| Compound | Space group | System | experimental value | Method | Volume per atom [Å^3/atom] |
|---|---|---|---|---|---|
| SrGaSiH | P3m1 | - | volume 19.00 Å³/atom (diffraction) | MS2 | 18.8 |
| CoPS₃ | C2/m | - | - | r2SCAN+rVV10 | 17.4 |
| IrCu₄Ag | P3m1 | - | - | DFT (r2SCAN) | 13.1 |
| MgInMnCl₆ | P312 | - | - | DFT (r2SCAN) | 23.9 |
| La₃Pt₃InGaSn | Pm | (100)-plane biaxial strain: -1.5% | - | PET-OMAD-S (machine-learned potential) | 22.3 |
| WTiTa₂O₈ | Cm | - | - | DFT (r2SCAN) | 12.8 |
| LaAlTeSe | Pm | - | - | DFT (r2SCAN) | 27.5 |
| La2NOCl | P3m1 | - | - | DFT (PBEsol) | 20.3 |
| PtPdSb₄ | Fd3̄m | - | - | DFT (r2SCAN) | 23.9 |
| Li₁₀SiP₂Se₁₂ | P4₂mc | -0.5% uniaxial deformation along [100] | - | DFT (r2SCAN) | 22.5 |
| ordered Ga₀.₃₇₅Al₀.₆₂₅As | Cm | +2.25% uniaxial deformation along [001] | - | GFN1-xTB (tight binding) | 22.7 |
| C₃H₆N₈ | P1̄ | (001)-plane biaxial strain: -1% | unstrained C3H6N8 (P-1): volume 8.57 Å³/atom (150 K, diffraction) | rVV10 | 8.3 |